Calculated properties

formula	space group	case	expt.	theory	remark	result
AgIn3P2Te2	P-4m2	Ge at the P position (GeP), 1-in-8 replacement	-	mBEEF	doubtful: the cell isn't fully relaxed	calculated maximum bandgap in the neighbourhood of the Fermi energy 0.276 eV; calculated HOMO-LUMO energy gap ΔE_HL 0.000 eV
wurtz-stannite Cu2ZnSiS4	-	Ti at the Si position (TiSi), 1-in-4 replacement	undoped Cu2ZnSiS4 (orthorhombic, wurtzite-derived, Pmn21): band gap 3.04 eV	LC-ωPBE	-	calculated maximum bandgap in the neighbourhood of the Fermi energy 7.069 eV; calculated HOMO-LUMO energy gap ΔE_HL 7.069 eV
K2HSBr	P21/m	-	-	HSE06	-	calculated maximum bandgap in the neighbourhood of the Fermi energy 4.551 eV; calculated HOMO-LUMO energy gap ΔE_HL 4.551 eV
orthorhombic GeS	Pnma	Bi at the Ge position (BiGe), 1-in-16 replacement	undoped GeS (Pnma): band gap 1.77 eV (298 K)	MS1	-	calculated maximum bandgap in the neighbourhood of the Fermi energy 0.807 eV; calculated HOMO-LUMO energy gap ΔE_HL 0.000 eV
Zr12Si4O31F	Cm	-	-	HSE06	-	calculated maximum bandgap in the neighbourhood of the Fermi energy 4.635 eV; calculated HOMO-LUMO energy gap ΔE_HL 0.901 eV; largest local spin magnetic moment μ_spin 0.473 Bohr magnetons
Li4NpO5	I4/m	neutral Li interstitial, 30-atom cell	-	HSE06	doubtful	calculated maximum bandgap in the neighbourhood of the Fermi energy 1.338 eV
double perovskite NaMgLaTeO6	-	-	-	HSE06	-	calculated maximum bandgap in the neighbourhood of the Fermi energy 4.542 eV; calculated HOMO-LUMO energy gap ΔE_HL 4.542 eV
2H-BaNiO3	P63/mmc	Ta substituting for Ni, 1 in 6	-	PBEsol	-	calculated maximum bandgap in the neighbourhood of the Fermi energy 0.926 eV; calculated HOMO-LUMO energy gap ΔE_HL 0.000 eV
Sc2Te3	Immm	-	-	HSE06	doubtful	calculated maximum bandgap in the neighbourhood of the Fermi energy 0.456 eV; calculated HOMO-LUMO energy gap ΔE_HL 0.456 eV
CsLaCdTe3	Cmcm	neutral Cd vacancy, 36-atom cell	-	HSE12	-	calculated maximum bandgap in the neighbourhood of the Fermi energy 1.973 eV; calculated HOMO-LUMO energy gap ΔE_HL 1.973 eV
FeSi-type RuGe	-	Sn at the Ge position (SnGe), 25% Sn-doped	undoped RuGe (B20 cubic, P213): band gap 0.15 eV (ceramic, electrical resistivity)	HSE03	-	calculated maximum bandgap in the neighbourhood of the Fermi energy 0.363 eV; calculated HOMO-LUMO energy gap ΔE_HL 0.363 eV
AuNbS3	P21/m	Sn at the Nb position (SnNb), 1-in-6 replacement	-	HSE06+D3(BJ)	-	calculated maximum bandgap in the neighbourhood of the Fermi energy 0.483 eV; calculated HOMO-LUMO energy gap ΔE_HL 0.000 eV
Cd3Zn2S2Te3	Imm2	-	-	optPBE-vdW	-	calculated maximum bandgap in the neighbourhood of the Fermi energy 0.617 eV; calculated HOMO-LUMO energy gap ΔE_HL 0.617 eV
CsK2ScP2O8	P-3m1	neutral Cs-on-K antisite defect (CsK), cell size N_atoms = 28	-	HSE06	-	calculated maximum bandgap in the neighbourhood of the Fermi energy 6.115 eV; calculated HOMO-LUMO energy gap ΔE_HL 6.115 eV
K2NiF6	Fm-3m	neutral F-site vacancy (VF), cell size N_atoms = 36	-	mTASK	-	calculated maximum bandgap in the neighbourhood of the Fermi energy 1.507 eV; calculated HOMO-LUMO energy gap ΔE_HL 1.507 eV
AgBSe2	-	Al at the B position (AlB) in a sheet, 1-in-8 replacement	-	HSE06	-	calculated maximum bandgap in the neighbourhood of the Fermi energy 2.483 eV; calculated HOMO-LUMO energy gap ΔE_HL 2.483 eV
Ba2LaRuO6	R-3	neutral La-on-Ba antisite defect (LaBa), cell size N_atoms = 30	-	HSE06	not the ground state; doubtful	calculated maximum bandgap in the neighbourhood of the Fermi energy 1.027 eV
wurtzite-stannite Cu2ZnGeS4	-	In at the Ge position (InGe), 1-in-4 replacement	undoped Cu2ZnGeS4 (wurtz-stannite, Pmn21): band gap 2.25 eV (direct)	r2SCAN+D3(BJ)-ATM	-	calculated maximum bandgap in the neighbourhood of the Fermi energy 0.949 eV; calculated HOMO-LUMO energy gap ΔE_HL 0.000 eV
Ba2ZrS2Te2	I4/mmm	-	-	HSE06	-	calculated maximum bandgap in the neighbourhood of the Fermi energy 0.619 eV; calculated HOMO-LUMO energy gap ΔE_HL 0.619 eV
MgAl4O7	C2/c	-	-	TM	-	calculated maximum bandgap in the neighbourhood of the Fermi energy 4.362 eV; calculated HOMO-LUMO energy gap ΔE_HL 4.362 eV
Ba2OsInO6	Fm-3m	Sr at the Ba position (SrBa), 1-in-8 replacement	-	r2SCAN+rVV10	not the ground state	calculated maximum bandgap in the neighbourhood of the Fermi energy 1.003 eV; calculated HOMO-LUMO energy gap ΔE_HL 1.003 eV
In5AlN6	P3m1	neutral In-site vacancy (VIn) (site 4 of 5), cell size N_atoms = 36	-	PBEsol0	doubtful	calculated maximum bandgap in the neighbourhood of the Fermi energy 0.913 eV; calculated HOMO-LUMO energy gap ΔE_HL 0.913 eV
beta-GaSe	P63/mmc	-	band gap 2.0 eV	HSE06	-	calculated maximum bandgap in the neighbourhood of the Fermi energy 1.918 eV; calculated HOMO-LUMO energy gap ΔE_HL 1.918 eV
6H-ZnS	P63mc	Au at the Zn position (AuZn) (site 1 of 3), 1-in-24 replacement	undoped ZnS (6H, P63mc): band gap 3.84 eV	N12	doubtful: the moment doesn't fit the electron count, so bands are partly filled on this k-mesh	calculated maximum bandgap in the neighbourhood of the Fermi energy 1.897 eV; calculated HOMO-LUMO energy gap ΔE_HL 0.000 eV
ordered Mg0.75Cd0.25Se	P-43m	Cu at the Cd position (CuCd), 1-in-8 replacement	-	BLYP	-	calculated maximum bandgap in the neighbourhood of the Fermi energy 1.988 eV; calculated HOMO-LUMO energy gap ΔE_HL 0.000 eV
LiLuSTe	P3m1	I at the Te position (ITe), 1-in-9 replacement	-	DD-RSH-CAM	-	calculated maximum bandgap in the neighbourhood of the Fermi energy 2.329 eV; largest local spin magnetic moment μ_spin 0.081 Bohr magnetons
perovskite BaSnO3	-	Si at the Sn position (SiSn), 25% Si-doped	undoped BaSnO3 (cubic perovskite, Pm-3m): band gap 2.95 eV (single crystal, optical transmission)	GLLB-SC	-	calculated maximum bandgap in the neighbourhood of the Fermi energy 2.757 eV; calculated HOMO-LUMO energy gap ΔE_HL 2.757 eV
Pb4Cd3SnSe8	Pm	neutral Pb vacancy (site 3 of 4), 32-atom cell	-	HSE06	-	calculated maximum bandgap in the neighbourhood of the Fermi energy 0.651 eV; calculated HOMO-LUMO energy gap ΔE_HL 0.000 eV
LiScC2O6	R-3	-	-	HISS	-	calculated maximum bandgap in the neighbourhood of the Fermi energy 7.067 eV; calculated HOMO-LUMO energy gap ΔE_HL 7.067 eV
MgSiO3 perovskite	-	-	MgSiO3 (enstatite, Pbca): band gap 8.8 eV (300 K, normal-incidence specular reflectance)	DD-r2SCANH	-	calculated maximum bandgap in the neighbourhood of the Fermi energy 10.08 eV; calculated HOMO-LUMO energy gap ΔE_HL 10.08 eV
ZnSiO3	R3m	-	-	HSE06	-	calculated maximum bandgap in the neighbourhood of the Fermi energy 3.995 eV; calculated HOMO-LUMO energy gap ΔE_HL 3.995 eV
YScAl2N4	P2/m	neutral Al-on-Y antisite defect (AlY), cell size N_atoms = 32	-	HSE06	-	calculated maximum bandgap in the neighbourhood of the Fermi energy 2.065 eV; calculated HOMO-LUMO energy gap ΔE_HL 2.065 eV